When free carriers (electrons) in α-silicon nitride is calculated with r²SCAN + spin-orbit coupling, the highest power factor over relaxation time (300 K) is 7.3 ×10¹⁰ W/(m K² s), the highest power factor over relaxation time (600 K) is 23 ×10¹⁰ W/(m K² s) and the highest power factor over relaxation time (900 K) is 40 ×10¹⁰ W/(m K² s).
We ran r²SCAN + spin-orbit coupling on electrons in HgZnS2 [I-42d] and found that its Seebeck coefficient at 900 K (doping 1e+18 per cm³) is -375 μV/K, its Seebeck coefficient at 900 K (doping 1e+19 per cm³) is -193 μV/K and its Seebeck coefficient at 900 K (doping 1e+20 per cm³) is -71 μV/K.
When Ba3Ga2N4 [Pnna] is calculated with DFT (r2SCAN), the volume is 18.2 Å³ per atom. Experiment gives it a volume of 18.23 Å³/atom (diffraction).
When MgInAlS4 [I-4] (T/K = 300) is calculated with DFT (r2SCAN), the frequency below which heat is carried in 100 nm grains (50%) is 53 cm-1 and the frequency below which heat is carried in 100 nm grains (90%) is 127 cm-1.
We ran r²SCAN+rVV10 and r²SCAN on Cu2GaAlTe4 [I-42m] and found that its electron Frohlich coupling is 0.140, its electron polaron binding is 4.0 meV, its electron polaron mass is 0.20 m_e, its hole Frohlich coupling is 0.200, its hole polaron binding is 5.7 meV and its hole polaron mass is 0.38 m_e.
When free carriers (electrons) in tin(II) chloride phosphate [Ama2] is calculated with HSE06 + spin-orbit coupling, the Seebeck coefficient at 900 K (doping 1e+18 per cm³) is -669 μV/K, the Seebeck coefficient at 900 K (doping 1e+19 per cm³) is -471 μV/K, the Seebeck coefficient at 900 K (doping 1e+20 per cm³) is -277 μV/K and the Seebeck coefficient at 900 K (doping 1e+21 per cm³) is -107 μV/K.
When electrons in SnV4O12 [C2] is calculated with r²SCAN + spin-orbit coupling (remark: The electrons are so heavy that they may hop rather than move in bands, which the calculation assumes), the Seebeck coefficient at 300 K (doping 1e+18 per cm³) is -744 μV/K, the Seebeck coefficient at 300 K (doping 1e+19 per cm³) is -546 μV/K, the Seebeck coefficient at 300 K (doping 1e+20 per cm³) is -348 μV/K and the Seebeck coefficient at 300 K (doping 1e+21 per cm³) is -148 μV/K.
We ran hybrid DFT (HSE06) on strontium metaphosphate [P2_1/c] and found that its electronic permittivity is 2.40, its refractive index is 1.55, its birefringence is 0.012, its reflectance below the gap is 0.046 and its electronic polarisability is 9.72 Å³ per formula unit. Experiment gives SrP2O6 (amorphous) a refractive index of 1.5614 (at 546 nm).